Zr₂NbB₄ in Immm, No. 71; DFT (r2SCAN) (remark: doubtful: it includes the strain energy of another functional's geometry); E_f: -0.8 eV per atom
ZnTiPt₆ in P4/mmm, No. 123; PET-MAD-S 1.6 (machine-learned potential); E_f: -0.7 eV per atom
MgHg₂Zn₂Te₅ in Imm2, No. 44; DFT (r2SCAN); E_f: -0.5 eV per atom
Li₃AgI₄ in Pc, No. 7; DFT (PBEsol); E_f: -1.1 eV per atom
La₃Mn₂N₃P₂ in I4/mmm, No. 139; vdW-DF2 (remark: doubtful: it includes the strain energy of another functional's geometry); E_f: -1.2 eV per atom
Ti₂RhNi₈ in C2/m, No. 12; DFT (PBEsol); E_f: -0.3 eV per atom
WRhNiAg in P4mm, No. 99; optPBE-vdW (remark: doubtful: it includes the strain energy of another functional's geometry); E_f: 0.3 eV per atom
Sr2Au2AsSb in P-6m2; MACE-MPA-0 (machine-learned potential); E_f: -0.9 eV per atom
HfFeRhIn in F4̄3m, No. 216; RPA@r²SCAN; E_f: -0.5 eV per atom
Cu3AuZn in C2/c; DFT (PBEsol); E_f: -0.1 eV per atom
TiCr₅Tl₂ in P4̄m2, No. 115; PET-OMat-S (machine-learned potential); E_f: 0.5 eV per atom
BaPdSe₂O₆ in C2/c, No. 15; DFT (PBEsol); E_f: -1.4 eV per atom
Co₂PdMn₄ in I4mm, No. 107; DFT (r2SCAN) (remark: not the ground state; doubtful: it includes the strain energy of another functional's geometry); E_f: 0.2 eV per atom
NaLaRuH₆ in F4̄3m, No. 216; DFT (PBEsol); E_f: -0.5 eV per atom
Tl₂CdGeS₄ in I4̄2m, No. 121; hybrid DFT (HSE06) (remark: doubtful: it includes the strain energy of another functional's geometry); E_f: -0.5 eV per atom
LuSe₃ in Cmcm, No. 63; r²SCAN+D3(BJ); E_f: -1.3 eV per atom
Ba₃TaSe₆ in C2/m, No. 12; hybrid DFT (HSE06) (remark: doubtful: it includes the strain energy of another functional's geometry); E_f: -1.5 eV per atom
V₇Sn in I4/mmm, No. 139; DFT (r2SCAN); E_f: -0.1 eV per atom
HgCd₂S₂Te in P3m1, No. 156; r²SCAN-L (remark: doubtful: it includes the strain energy of another functional's geometry); E_f: -0.5 eV per atom
C10F4N4S4 in P21/c; rVV10; E_f: -0.2 eV per atom
Y₂Hf₂Ni₃ in R3̄m, No. 166; DFT (r2SCAN); E_f: -0.3 eV per atom
MgAg₂TeSe₄ in Imma, No. 74, Imma configuration, 46% heteroatomic pairs; DFT (PBEsol); E_f: -0.3 eV per atom
CoCrH₆ in R3̄, No. 148; RPA@r²SCAN; E_f: 0.3 eV per atom
LaCo12B6 in R-3m; SCAN+rVV10 (remark: doubtful: it includes the strain energy of another functional's geometry); E_f: -0.3 eV per atom
HfMoS₂Te₂ in P6̄m2, No. 187; SCAN (remark: doubtful: it includes the strain energy of another functional's geometry); E_f: -0.7 eV per atom
Sc₄ZrAg in P4/mmm, No. 123; MS1 (remark: doubtful: it includes the strain energy of another functional's geometry); E_f: -0.1 eV per atom
W₃Si₅C₈ in P3m1, No. 156; DFT (r2SCAN); E_f: 0.1 eV per atom
K2NaAg3C6 in C2/m; MACE-MPA-0 (machine-learned potential); E_f: 0.3 eV per atom
CdAl2O4 in P-42m; MS-PBEl; E_f: -2.3 eV per atom [experimental value: CdAl2O4 (Fd-3m): formation enthalpy -1917 kJ/mol (298 K, Kubaschewski's thermochemical tables)]
RbNaIrF₆ in P312, No. 149; WC (remark: doubtful: it includes the strain energy of another functional's geometry); E_f: -2.1 eV per atom
C₃H₃BrN₂O₃ in P2₁/m, No. 11; MACE-MPA-0+D3(BJ) (machine-learned potential); E_f: -0.3 eV per atom
InGaMgS₄ in R3m, No. 160; hybrid DFT (HSE06); E_f: -0.9 eV per atom